At the DFT (PBE) level, V2H (divanadium hydride) (space group #21) shows a density of states within about 0.2 eV of the Fermi level of 0.685 states/eV per atom and a mean Fermi velocity of 3.330 10⁵ m/s.
At the DFT (r2SCAN) level, rock salt lanthanum monosulfide shows a density of states within about 0.2 eV of the Fermi level of 0.545 states/eV per atom and a mean Fermi velocity of 7.367 10⁵ m/s.
According to DFT (PBE), Li2GeCrS6 (space group R3) (remark: doubtful) has a density of states within about 0.2 eV of the Fermi level of 0.209 states/eV per atom.
According to GFN1-xTB (tight binding), TiS2 (space group P-3m1) (+3% biaxial strain in the (0001) plane) (remark: doubtful: it relaxed to a cell whose proportions differ from the given one's by over 8%) has a density of states within about 0.2 eV of the Fermi level of 0.463 states/eV per atom, a mean Fermi velocity of 0.968 10⁵ m/s, an energy relative to the unstrained cell of 12.32 meV/atom and a mean in-plane stress, positive in tension of 3.377 GPa.
According to vdW-DF-C09, Heusler TiNi2In has a density of states within about 0.2 eV of the Fermi level of 0.865 states/eV per atom and a mean Fermi velocity of 2.907 10⁵ m/s.
According to LAK, Sn3Se4Te2 (space group P-3m1) has a density of states within about 0.2 eV of the Fermi level of 0.182 states/eV per atom.
According to DFT (PBEsol), corundum vanadium(III) oxide (remark: doubtful) has a density of states within about 0.2 eV of the Fermi level of 0.303 states/eV per atom and a spin polarisation near the Fermi level of 19.74 %.
In experiments on TiC (Fm-3m), the shear modulus is 193 GPa (298 K), the Young's modulus is 450 GPa, the C11 is 500 GPa, the C12 is 113 GPa and the C44 is 178 GPa (single crystal, 298 K). At the DFT (PBEsol) level, rock salt titanium monocarbide shows a density of states within about 0.2 eV of the Fermi level of 0.150 states/eV per atom, a shear modulus (Hill average) of 188.3 GPa, a Young's modulus (Hill average) of 457.2 GPa, an elastic constant C11 of 556.4 GPa, an elastic constant C12 of 121.7 GPa and an elastic constant C44 of 171.1 GPa.
According to DFT (PBE), VPtTe4 (space group #10) has a density of states within about 0.2 eV of the Fermi level of 0.563 states/eV per atom, a spin polarisation near the Fermi level of 43.49 % and a largest spin moment on one atom of 2.069 μB.
At the DFT (PBE) level, IrAuCd4Al2 (space group #160) shows a density of states within about 0.2 eV of the Fermi level of 0.360 states/eV per atom.
At the DFT (PBEsol) level, Si2GeSn (space group #156) shows a density of states within about 0.2 eV of the Fermi level of 0.230 states/eV per atom.
At the DFT (PBE) level, Ag2AuSn (space group #6) (constrained to the Ag2CuSn lattice) shows a density of states within about 0.2 eV of the Fermi level of 0.282 states/eV per atom.
According to MS2, TaGe2 (space group P6222) (+2.25% biaxial strain in the (0001) plane, other dimensions held) has a density of states within about 0.2 eV of the Fermi level of 0.371 states/eV per atom.
When Fe0.5Ni0.5 (alloy, Fm-3m) is measured, the ordered moment is 2.54 μB (single crystal, for Fe, 300 K, disordered, neutron scattering). At the WC level, NiFe (space group #221) shows a density of states within about 0.2 eV of the Fermi level of 1.540 states/eV per atom, a spin polarisation near the Fermi level of -81.70 % and a largest spin moment on one atom of 2.694 μB.
At the DFT (PBE) level, cubic Mn3Ga (space group #225) (remark: not the ground state; doubtful) shows a density of states within about 0.2 eV of the Fermi level of 1.065 states/eV per atom and a spin polarisation near the Fermi level of -28.53 %.
According to PBE+D3(BJ), Al2Te3 (space group P-3m1) (-1.2% uniaxial strain along [11-20]) has a density of states within about 0.2 eV of the Fermi level of 0.353 states/eV per atom, an energy relative to the unstrained cell of 0.910 meV/atom and a uniaxial stress, positive in tension of -0.856 GPa.